Formula & Symmetry & System & Method & Result & expt. \\
\hline
BiTeI & P3m1 & - & vdW-DF-cx & formation enthalpy -0.34 eV/atom & formation enthalpy -82.58 kJ/mol, or -0.2853 eV/atom (298 K, EMF data of Aliev and Babanly 2008) \\
LuOF (lutetium oxyfluoride) & P4/nmm & - & HSE06 & computed direct gap E$_{g}$^dir 6.44 eV & - \\
GdAuAs$_{2}$ & Cmce & - & r²SCAN & formation enthalpy -0.82 eV/atom & - \\
V$_{2}$MoO$_{8}$ & C2/m & - & r²SCAN & computed E$_{g}$ 0.11 eV & - \\
CoF$_{3}$ (cobalt trifluoride) & C2/c & transition: Néel & r2SCAN+U fit to orders & mean-field Néel temperature T_N from energy mapping 525 K; Weiss temperature θ from a fit to spin-configuration energies -563 K; spin-wave bandwidth (total-energy mapping method) 69 meV; magnon velocity v$_{m}$ by energy-mapping analysis 22.7 km s⁻¹ & - \\
RbMnMoF$_{6}$ & F$\bar{4}$3m & - & GGA-PBE & largest local moment 4.18 μB; volume magnetization μ$_{0M}$ 0.16 T; magnetic energy difference ΔE = E$_{other}$ − E$_{FM}$ (lowest-energy other order) -25 meV per magnetic atom & - \\
RbNaFe$_{2}$O$_{4}$ & P2$_{1}$ & element: Fe & PBEsol+U+V (U and V by linear response) & highest PBEsol+U+V on-site magnetic moment 3.57 μB & - \\
CsAlTe$_{2}$ & I4/mcm & - & HSE06 & computed E$_{g}$ 2.67 eV & - \\
γ-sodium ferrite & - & - & r²SCAN & density 3.34 g/cc; energy above the lowest-energy combination of other phases 10 meV per atom; cohesive energy (E$_{coh}$) 4.64 eV/atom & NaFeO2 (phase not stated): density 4.05 g/cm³ \\
Li$_{2}$BaGeSe$_{4}$ & I$\bar{4}$2m & - & GGA-PBE & total magnetic moment per atom 0.00 Bohr magnetons per atom & - \\
CsAlO$_{2}$ (cesium aluminate) & P6$_{3}$mc & - & GGA-PBE & density 4.41 g/cc; cohesive energy (E$_{coh}$) 5.03 eV/atom & - \\
Co$_{2}$Fe$_{3}$O$_{6}$ & C2/m & - & r²SCAN & largest local moment 3.71 μB; volume magnetization μ$_{0M}$ 0.00 T; magnetic energy difference ΔE = E$_{other}$ − E$_{FM}$ (lowest-energy other order) -77 meV per magnetic atom & - \\
MgTi$_{6}$Al & P$\bar{6}$m2 & - & r²SCAN & volume 17.4 Å³ per atom & - \\
LiMn$_{2}$O$_{4}$ (lithium manganese oxide) & C2/m & - & r2SCAN+U & volume 9.4 Å³ per atom & LiMn2O4 (Fd-3m): volume 9.99 Å³/atom (diffraction) \\
C14 MgCo2 & P63/mmc & - & r²SCAN & largest local moment 1.87 μB; volume magnetization μ$_{0M}$ 0.94 T; magnitude of the spin polarization at the Fermi level 61 %; magnetic energy difference ΔE = E$_{other}$ − E$_{FM}$ (lowest-energy other order) 67 meV per magnetic atom & - \\
TlAgF$_{6}$ & P$\bar{1}$ & - & r²SCAN & density 6.51 g/cc; energy above the lowest-energy combination of other phases 36 meV per atom; cohesive energy (E$_{coh}$) 2.83 eV/atom & - \\